* ScKSTe(112̄0) (R3m), slab thickness = 8.1 Å: PBEsol valence band maximum below the vacuum level 4.47 eV
* SnGe₂SeTe₂(112̄0) (P3m1), slab thickness = 8.4 Å: PBE valence band maximum below the vacuum level 4.53 eV
* HgMgSeTe(112̄0) (R3m), slab thickness = 8.9 Å: PBEsol valence band maximum below the vacuum level 5.51 eV
* Sb2Se3 (Pnma), sheet, 3 layers: HSE06@PBE valence band maximum below the vacuum level 5.25 eV; vs expt.: Sb2Se3 (orthorhombic, Pbnm setting, Pnma): ionisation energy 5.13 eV ((100) face, XPS valence band edge and secondary electron cut-off)
* 2H-CdI₂ (P3̄m1), two-dimensional crystal, thickness of 2 layers: LDA valence band maximum below the vacuum level 6.33 eV
* BiSbS₃ (C2/m), two-dimensional crystal, thickness of 2 layers: PBEsol+D3 valence band maximum below the vacuum level 5.73 eV
* SnPb₄MgS₆(1 1 0) (P2/m), slab thickness = 3.6 Å: PBE valence band maximum below the vacuum level 3.83 eV
* beta-PbO (Pbcm), sheet, 2 layers: HSE06@PBE valence band maximum below the vacuum level 5.61 eV
* 3C-SiC (F-43m), (110) surface, 15.4 Å film, hydrogen-capped: r2SCAN valence band maximum below the vacuum level 5.28 eV
* alpha-PbO2-type SnO₂(0 0 1) (Pbcn), slab thickness = 5.3 Å: LAK valence band maximum below the vacuum level 7.65 eV; vs expt.: SnO2 (rutile, P42/mnm): ionisation energy 8.5 eV
* AlCl3 (C2/m), sheet, 3 layers: TPSS valence band maximum below the vacuum level 7.88 eV
* AlGaN₂(1 1 0) (P4/mmm), slab thickness = 4.1 Å: HSE06@PBE valence band maximum below the vacuum level 5.16 eV
* 1T-SnSe2 (P-3m1), sheet, 5 layers: HSE06 valence band maximum below the vacuum level 6.34 eV
* Ga₄SeS₃ (Cm), two-dimensional crystal, thickness of 2 layers: PBE+D3(BJ) (remark: doubtful) valence band maximum below the vacuum level 5.96 eV
* wurtzite MgO(101̄0) (P6₃mc), slab thickness = 8.6 Å: HSE06 valence band maximum below the vacuum level 6.55 eV; vs expt.: MgO (Fm-3m): ionisation energy 9.1 eV (UPS)
* CuPt-ordered GaInSb₂(112̄0) (R3m), slab thickness = 4.5 Å: HSE06+D3(BJ) valence band maximum below the vacuum level 5.20 eV